Computed values

| formula | space group | system | theory | result | experiment |
|---|---|---|---|---|---|
| PdCuBa2O4 | Amm2 | - | r²SCAN+rVV10 | cell volume per atom 16.6 Å³/atom | - |
| vanadium tetrafluoride | Cmme | - | r²SCAN+U+rVV10 | calculated energy band gap 2.08 eV | - |
| dolomite-type CaSnB2O6 | - | - | r²SCANh | calculated energy band gap 5.76 eV | - |
| Mg2PbSe3 | P-3m1 | - | DFT-HSE06 | calculated E_g (direct) 1.94 eV | - |
| Mn2MgAs2 | P-4m2 | - | DFT-r2SCAN | cell volume per atom 21.7 Å³/atom | - |
| Ti2Ni2GeSi | P21/m | - | DFT-r2SCAN | formation enthalpy -0.79 eV atom⁻¹ | - |
| MgBaH4 | Cmcm | - | DFT-r2SCAN | formation enthalpy -0.50 eV atom⁻¹ | - |
| MnFeCl4 | P21212 | - | r²SCAN+U | largest altermagnetic band splitting 0.45 eV; average AM spin splitting 0.086 eV; energy of the lowest non-altermagnetic order relative to the lowest altermagnetic order 6.7 meV per magnetic atom | - |
| V2AlO4 | I41/amd | - | r²SCAN+U | largest site-resolved magnetic moment 1.83 μB; saturation magnetization 0.00 T; unsigned degree of spin polarisation at E_F 0.0 %; E(lowest non-FM order) − E(FM) -204 meV per magnetic atom | - |
| Tl2Ba3Fe3O12 | P1 | - | r²SCAN+U | volumetric mass density 7.12 g/cc; decomposition energy ΔE_d (compound minus competing phases) 76 meV per atom | - |
| CaThN2 | I41/amd | - | DFT-r2SCAN | magnetization M 0.00 μB/atom | - |
| Pt2Sr | Fd-3m | - | DFT-r2SCAN | B_0 131 GPa | - |
| ScFeO3 | Pnma | - | r²SCAN+rVV10 | volumetric mass density 4.50 g/cc; cohesive energy E_c 6.33 eV atom⁻¹ | - |
| Mg3Li2Te4 | I-42m | spin polarization neglected | r²SCAN+rVV10 | cell volume per atom 30.2 Å³/atom | - |
| TaRhGe | F-43m | - | DFT-HSE06 | calculated E_g (direct) 2.24 eV | - |
| Co2CsF7 | P4/mmm | - | r²SCAN+U fit to orders, Monte Carlo | T_N from exchange constants fitted to spin-configuration energies 393 K | - |
| Ni2BO6C | P2/c | - | DFT-r2SCAN | volumetric mass density 4.59 g/cc; cohesive energy E_c 5.59 eV atom⁻¹; N(E_F) 0.11 per eV per atom | - |
| LaSiI | P-3m1 | - | r²SCAN+rVV10 | magnetization M 0.00 μB/atom | - |
| molybdenum oxytrifluoride | P42/mnm | - | r²SCAN+rVV10 | formation enthalpy -2.51 eV atom⁻¹ | - |
| MnCa4Te5 | R-3m | - | DFT-r2SCAN | largest site-resolved magnetic moment 4.55 μB; saturation magnetization 0.00 T; E(lowest non-FM order) − E(FM) -19 meV per magnetic atom | - |
| NiNa2O2 | Cmc21 | - | r²SCAN+rVV10 | cell volume per atom 11.5 Å³/atom | volume = 11.84 Å³/atom (diffraction) |
| K2CS3·2H2O | P1 | - | G0W0@HSE06 | smallest direct quasiparticle gap from G0W0 on top of HSE06 4.48 eV; excess of the smallest direct quasiparticle bandgap over the fundamental one in one-shot GW from HSE06 0.02 eV | - |
| ZnTe | P6422 | - | r²SCAN+rVV10 | formation enthalpy -0.39 eV atom⁻¹ | ZnTe (F-43m): formation enthalpy = -120 kJ/mol, or -0.61 eV/atom (298 K, thermochemical tables) |
| MgLiSbO4 | P2/c | - | DFT-PBE | magnetization M 0.00 μB/atom | - |